Crystal & Symmetry & Case & Theory & Remark & Result & lab value \\
\hline
ordered Sn0.5Ge0.5C & - & freestanding sheet & HSE06 hybrid DFT & - & theoretical VBM–CBM gap 2.58 eV & - \\
ordered Hf0.25Ti0.75Si2 & C222 & neutral Ti antisite on the Si site (Ti_Si) (next to 2 Hf, 9 Si and 3 Ti), 36-site supercell, all Δμ = 0 relative to the elemental phases & GGA-PBEsol & - & energy of formation 1.39 eV & - \\
KCl (potassium chloride) & Immm & neutral missing K atom (v_K), 32-atom simulation cell, -1% equibiaxial strain parallel to (110) & PBE+D3(BJ) & - & total magnetic moment per cell 1 μB; highest spin magnetic moment among all atomic sites 0.085 μB & - \\
La-Sc-In compound La3ScIn2 & P-3m1 & (10-10)-oriented surface, film thickness 9.6 Å & PET-MAD-S 1.6 (machine-learned potential) & - & surface energy σ 0.95 J m⁻² & - \\
cobalt tungsten phosphide (CoWP) & Pnma & - & r2SCAN meta-GGA & - & D(E) averaged from about 0.4 eV below to about 0.4 eV above EF 0.575 states/eV per atom & - \\
NbW2S4Se2 & Cm & - & r2SCAN+rVV10 & - & D(E) averaged from about 0.2 eV below to about 0.2 eV above EF 0.323 states/eV per atom & - \\
trigonal selenium & P3221 & neutral vacancy (v_Se), 27-site supercell, all Δμ = 0 relative to the elemental phases & GGA-PBEsol & doubtful & energy of formation 1.23 eV & - \\
ordered Cd0.75Zn0.25S & P-43m & - & DFT-LDA & - & formation energy from the elements -0.80 eV atom⁻¹ & - \\
CuInS2 (copper indium sulfide) & P3m1 & (11-20)-oriented surface, film thickness 5.9 Å & SCAN & doubtful: it includes the strain energy of another functional's geometry & surface energy σ 0.42 J m⁻² & - \\
hafnium zirconium nitride (HfZr2N3) & I4/mmm & (001)-oriented surface, film thickness 6.9 Å & GGA-PBE & - & surface energy σ 1.44 J m⁻² & - \\
VSeTe & P-3m1 & - & rev-vdW-DF2 & - & lattice parameter along the a axis 3.452 angstrom; c-axis lattice parameter 13.24 angstrom; mass per unit volume 6.259 g/cm3; mean nearest-neighbour distance 2.562 angstrom; average interlayer distance d 6.621 angstrom & - \\
Hf3Ge3N8 & Imm2 & neutral missing Ge atom (v_Ge) (5-fold site), supercell size: 28 atoms & r2SCAN meta-GGA & - & mean outward relaxation of the nearest neighbours around the defect 0.559 angstrom; maximum host-atom displacement 0.742 angstrom & - \\
cadmium manganese chloride (CdMnCl4) & P2/m & - & PBE+U & - & net spin moment 0.83 μB per atom & - \\
FeB (iron monoboride) & Pnma & (001)-oriented surface, film thickness 7.9 Å & GGA-PBEsol & - & work function 4.85 eV & FeB (Pnma): work function 3.6 eV \\
BiSb3Te6 & Cm & - & rev-vdW-DF2 & - & theoretical VBM–CBM gap 0.00 eV & BiSb3Te6 (alloy, R-3m): band gap 0.17 eV (FTIR absorption edge) \\
ordered Sn0.75Si0.25 & P-4m2 & - & PET-OMat-S (machine-learned potential) & - & cell volume per atom 32.2 Å^3/atom & - \\
pyrite-type CdSe2(001) surface & Pa-3 & film thickness 13.5 Å & GGA-PBEsol & - & conduction band minimum below the vacuum level 4.45 eV & - \\
potassium aluminum titanium oxide (KAlTi2O6) & Amm2 & (110)-oriented surface, film thickness 6.4 Å & DFT-LDA & doubtful: it includes the strain energy of another functional's geometry & surface energy σ 1.30 J m⁻² & - \\
Ga7AlP6Sb2 & Pm & neutral Ga-on-Sb antisite (next to 2 Al and 2 Ga), 32-atom cell & GGA-PBE & doubtful: the moment doesn't fit the electron count, so bands are partly filled on this k-mesh & total magnetic moment per cell 0.649 μB; highest spin magnetic moment among all atomic sites 0.069 μB & - \\
lanthanum ruthenium boride (LaRu3B2) & P6/mmm & - & r2SCAN+SOC & - & cell volume per atom 13.6 Å^3/atom & volume 13.63 Å³/atom (diffraction) \\
PdPt3 & Pm-3m & (111) surface, 4.6 Å film & GGA-PBEsol & - & D(E) averaged from about 0.2 eV below to about 0.2 eV above EF 2.178 states/eV per atom & - \\
NaScO2 & R-3m & Sr substituting for Na, under +4.5% of biaxial strain in the (0001) plane, 1 in 7 & GGA-PBEsol & - & substitution energy E_sub 0.07 eV & - \\
strontium silver arsenide (SrAgAs) & P63/mmc & neutral F interstitial defect (F_i), 24-site supercell, all Δμ = 0 relative to the elemental phases & PET-MAD-S 1.6 (machine-learned potential) & - & energy of formation -3.90 eV & - \\
Ti (titanium) & Fm-3m & (001)-oriented surface, film thickness 6.1 Å & r2SCAN meta-GGA & - & work function 3.94 eV & Ti (P63/mmc): work function 4.1 eV (polycrystal, preferred literature value) \\